CuNpPO [No. 129], +1.6% uniaxial strain along [001]; GGA-PBEsol; a-axis lattice constant: 3.693 Å; unit cell dimension c: 8.193 Å; volumetric mass density: 10.33 g/cm^3; mean nearest-neighbour distance: 2.309 Å; shortest O nearest-neighbour distance: 2.269 Å; distance from oxygen to the furthest atom in its first coordination sphere: 2.269 Å [measured: unstrained CuNpPO (P4/nmm): a = 3.773 Å (single crystal, 100 K, single-crystal X-ray diffraction)]